SrNiSeO6 (P312), P = 4 GPa | DFT-HSE06 | calculated band gap: 3.16 eV
InAlPAs (Pmm2), (001) biaxial strain, ε = +1% | PET-OMAD-S (machine-learned potential) | volume: 24.2 Å³/atom
CuSiO3 (Pmma) | DFT (LDA) (remark: not the ground state; doubtful: it relaxed to a cell whose proportions differ from the given one's by over 8%) | volume: 10.5 Å³/atom [experimental value: CuSiO3 (R-3): volume = 15.50 Å³/atom (diffraction)]
Ga2Al2Te5Se (Cm) | rVV10 | electron effective mass: 0.09 m_e
Mg2RuGa3 (R-3m) | DFT-HSE06 | formation energy: -0.36 eV/atom
Ba2SbNbO6 (C2/m) | DFT-PBEsol | calculated band gap: 1.20 eV
HfZr3W4N4 (I4mm) | MACE-MPA-0 (machine-learned potential) | bulk modulus: 302 GPa
VTi2S3Se3 (P3m1) | rVV10 | density of states within about 0.2 eV of the Fermi level: 0.369 states/eV per atom | spin polarisation near the Fermi level: 10.38 % | shear modulus (Hill average): 25.12 GPa | Young's modulus (Hill average): 62.22 GPa | elastic constant C11: 116.7 GPa | elastic constant C12: 24.51 GPa
CdHg3ZnS5 (R3m) | PET-OMat-S (machine-learned potential) (remark: without LO-TO splitting) | highest zone-center phonon: 299 cm-1
InGa3PAs3 (R3m) | DFT-r2SCAN | calculated smallest direct gap: 0.479 eV
Bi2SiO5 (Cmc21), -1% strain applied along the [100] axis | DFT-r2SCAN | longest distance from Si to its first shell of neighbours: 1.666 Å | mean transverse strain: 0.249 %
ZrSn2Ga (I4/mmm) | PET-OMAD-S (machine-learned potential) | elastic constant C44: 18.84 GPa | Poisson's ratio (Hill average): 0.351 | longitudinal speed of sound in a polycrystal: 3.978 km/s | transverse speed of sound in a polycrystal: 1.908 km/s | elastic Debye temperature: 232.3 K
ordered Ta2.5Nb0.5Rh (P-4m2) | DFT-PBEsol | volume: 16.7 Å³/atom
Al3BAs4 (R3m) | optB88-vdW | volume: 21.2 Å³/atom
NaLi2YAs2 (P-3m1) | DFT-PBEsol | elastic constant C33: 57.49 GPa | elastic constant C44: 48.72 GPa | Poisson's ratio (Hill average): 0.143 | longitudinal speed of sound in a polycrystal: 5.008 km/s | transverse speed of sound in a polycrystal: 3.233 km/s | elastic Debye temperature: 398.8 K
CsPbGaCl6 (P312) | DD-r2SCANH | calculated band gap: 6.40 eV
Ba2MgSb2 (Cmc21) | PET-MAD-S 1.6 (machine-learned potential) | volume: 38.6 Å³/atom
Hf3NbCN2 (I4mm) | AM05 | density of states within about 0.2 eV of the Fermi level: 0.362 states/eV per atom
AuIn2SbTe2 (I-4m2) | CAM-B3LYP | calculated band gap: 2.08 eV
W2Mo (Cmcm) | MACE-MPA-0 (machine-learned potential) | volume: 15.9 Å³/atom
AgCuSb (F-43m), (001) biaxial strain, ε = -3% | DFT-PBEsol (remark: doubtful) | energy relative to the unstrained cell: 9.254 meV/atom
MgAg2SnSe4 (I-42m), (100) in-plane biaxial strain of +1%, no out-of-plane cell relaxation | DFT-PBEsol | energy relative to the unstrained cell: 1.762 meV/atom | mean in-plane stress, positive in tension: 1.034 GPa
Zr4PdHg (P4/mmm) | LDA (VWN)+SOC | density of states within about 0.2 eV of the Fermi level: 0.832 states/eV per atom
ordered Ga0.4Al0.6N (I4/mmm), +1.2% [110]/[001] shear strain | DFT-PBEsol | lowest optical phonon at the zone centre (negative if imaginary): 136.5 cm⁻¹ | mean lattice thermal conductivity at 300 K: 22.91 W/(m K) | lattice thermal conductivity across the c axis at 300 K: 24.97 W/(m K) | mean lattice thermal conductivity at 300 K with a single isotope of each element: 23.03 W/(m K)
K2Ag2ThS4 (C2/m) | MS1 (remark: doubtful) | hole mass (harmonic mean over directions): 0.949 m_e
MgScGa (P63/mmc) | DFT-PBEsol | calculated band gap: 0.00 eV
YZr2Cu (P4mm) | DFT-r2SCAN | calculated band gap: 0.00 eV
K4H3F (I4/mmm), P = 3 GPa | DFT-PBEsol | volume: 18.4 Å³/atom
YAgTe2 (C2/m) | PET-OMAD-S (machine-learned potential) | formation energy: -0.90 eV/atom
NiAu5Pd2 (C222) | PET-OMat-S (machine-learned potential) | formation energy: -0.04 eV/atom
BaAgAl3 (I4mm) | DFT-PBEsol | lowest optical phonon at the zone centre (negative if imaginary): 92.05 cm⁻¹ | resistivity from phonons at 300 K (in the basal plane): 19.83 μΩ cm | resistivity from phonons at 300 K (along c): 30.12 μΩ cm | electron-phonon coupling constant λ: 0.457 | electrons' mean free path at 300 K: 6.827 nm
Cd3Zn2Sn (P4/mmm) | vdW-DF-cx | calculated band gap: 0.00 eV